Simulation summary

BNbO4 in Cmmm, on the lattice of BVO4
functional: B3LYP
calculated electronic band gap: 0.99 eV

Co2Ni2SiGe in Pm, -0.75% uniaxial strain along [001]
functional: SCAN
calculated electronic band gap: 0.00 eV

Li8PtO6 in R-3, at 2.5 GPa
functional: HSE06@PBE
calculated electronic band gap: 4.04 eV

InAlAsSb in Pmm2, (100)-plane biaxial strain: -0.75%
functional: hybrid DFT (HSE06)
calculated electronic band gap: 0.82 eV

Ag₂PdAl in F4̄3m
functional: vdW-DF
calculated electronic band gap: 0.00 eV

ZnTiSn in P63/mmc
functional: DFT (PBE)
calculated electronic band gap: 0.00 eV

HfPtSi2 in Pmmm
functional: SCAN
calculated electronic band gap: 0.00 eV

BiSbSe₂Te, freestanding sheet, uniaxial ε = +4% along the shortest lattice translation
functional: PBE+D3(BJ)
calculated electronic band gap: 0.69 eV

rock-salt CaO in Fm-3m, +1% biaxial strain in the (001) plane
functional: WC
calculated electronic band gap: 3.48 eV
expt.: unstrained CaO (rocksalt, Fm-3m): band gap 6.9 eV

Ga₂Al₂B₃As₇ in I4̄m2, -1.2% [100] uniaxial strain
functional: DFT (LDA)
calculated electronic band gap: 0.57 eV

ScIn2AlN4 in P4mm
functional: optB88-vdW
calculated electronic band gap: 0.45 eV

VSnS₄ in P3m1, (0001)-plane biaxial strain: -0.75%
functional: DFT (LDA)
calculated electronic band gap: 0.00 eV

Sn₂ZrTiO₆ in P4/mmm, cell parameters taken from Pb₂ZrTiO₆
functional: mBJ
calculated electronic band gap: 1.62 eV

WTe₂, freestanding sheet
functional: DFT (r2SCAN)
calculated electronic band gap: 1.11 eV

ZrMoO₅ in Pm, (010)-plane biaxial strain: -1%
functional: PBE0@PBE
calculated electronic band gap: 2.86 eV

YInB₂N₄ in Cm, under 5 GPa
functional: DFT (PBE)
calculated electronic band gap: 0.68 eV

calcite-type NiCO₃
functional: B3LYP
calculated electronic band gap: 5.27 eV

MnWSi2 in Amm2
functional: DFT (PBE)
calculated electronic band gap: 0.00 eV

pyrargyrite Ag3SbS3 in R3c
functional: DFT (r2SCAN)
calculated electronic band gap: 0.68 eV
expt.: band gap 1.91 eV (single crystal, 300 K, optical absorption edge)

Ga₆AlAs₆Sb in Cm, under 4 GPa
functional: HSE06@PBE
calculated electronic band gap: 1.41 eV

FeSe in Cmme, +1.5% [010] uniaxial strain
functional: DFT (LDA)
calculated electronic band gap: 0.00 eV

MgSn₅O₆ in Pm
functional: PBE+D3(BJ)
calculated electronic band gap: 0.91 eV

Ga₂TeSe, freestanding sheet, εyy = +2%, other strain components zero, y in-plane and ⊥ shortest lattice vector
functional: HSE06@PBE
calculated electronic band gap: 1.85 eV

RhAl in P63/mmc
functional: WC
calculated electronic band gap: 0.00 eV

B2 ScAl in Pm3̄m, (111)-plane biaxial strain: +1.5%
functional: DFT (PBE)
calculated electronic band gap: 0.00 eV

InGaPAs in Cm, +0.75% [010] uniaxial strain
functional: PBE0@PBE
calculated electronic band gap: 1.79 eV

MnTe in Cmcm
functional: DFT (LDA)
calculated electronic band gap: 0.00 eV
expt.: MnTe (NiAs type, P63/mmc): band gap 1.3 eV (bulk crystal)

PbSn in Pm3̄m
functional: DFT (PBE)
calculated electronic band gap: 0.00 eV

Hg₂SeTe in P3m1
functional: r2SCANh
remark: doubtful: the k-mesh, or the interpolation on it, may be too coarse
calculated electronic band gap: 0.23 eV

RbAlO₂ in Pna2₁, (001)-plane biaxial strain: -3%
functional: DFT (PBE)
calculated electronic band gap: 3.95 eV

Ta₃NbV₂N₆ in P321, (0001)-plane biaxial strain: +1.6%
functional: DFT (r2SCAN)
calculated electronic band gap: 0.00 eV

WMoS2Se2 in P3m1
functional: GFN1-xTB (tight binding)
calculated electronic band gap: 1.07 eV
expt.: WMoS2Se2 (alloy, P63/mmc): optical gap 1.74 eV (nanostructure, UV-Vis absorbance)